Calculated properties

Q: What does PBEsol+DMFT give for ordered Ta0.8Nb0.2W (space group P4/mmm, tetragonal)?
A: The largest paramagnetic-state d-shell local moment at long times is 0.000 Bohr magnetons, the maximum equal-time d-shell moment is 1.702 Bohr magnetons and the m*/m_band is 1.006.

Q: What does r²SCAN give for Sn2Ge3Se5 (space group Immm) (+1.5% biaxial strain in the (001) plane)?
A: The unit cell dimension a is 4.134 angstrom, the lattice parameter b is 5.884 angstrom, the c-axis lattice parameter is 20.33 angstrom, the crystallographic density Dx is 5.709 g/cm^3, the mean nearest-neighbour distance is 2.859 angstrom and the shortest Ge–neighbor distance in the first coordination shell is 2.827 angstrom.

Task: estimate the PET-MAD-S 1.6 (machine-learned potential) result for Ti6ZnSn (space group P4/mmm).
Answer: lowest q = 0 optical phonon frequency ν_opt (minus sign if imaginary) 96.81 cm-1

Task: estimate the r²SCAN result for CsLaPbF6 (space group P31c, trigonal) (P3 order with 100% unlike pairs).
Answer: formation energy -3.51 eV/atom

Q: What does BEEF-vdW give for Ti2CrIr2NiAl2 (space group P-4m2, tetragonal)?
A: The density of states N(E) averaged over approximately EF ± 0.2 eV is 0.550 states/eV per atom, the DOS spin polarization near EF is -30.95 % and the largest single-site spin moment (m_max) is 1.586 Bohr magnetons.

Task: estimate the WC result for LuGaSn2 (space group P4/nmm, tetragonal).
Answer: density of states N(E) averaged over approximately EF ± 0.2 eV 0.419 states/eV per atom

Q: What does rVV10 give for Sb2AsS2 (space group C2/m, monoclinic)?
A: The volume is 25.7 Å³ per atom.
Experimentally, it has a volume of 24.04 Å³/atom (diffraction).

Q: What does DSH give for CsNaTlPO4 (space group I-4)?
A: The computed energy band gap is 6.49 eV.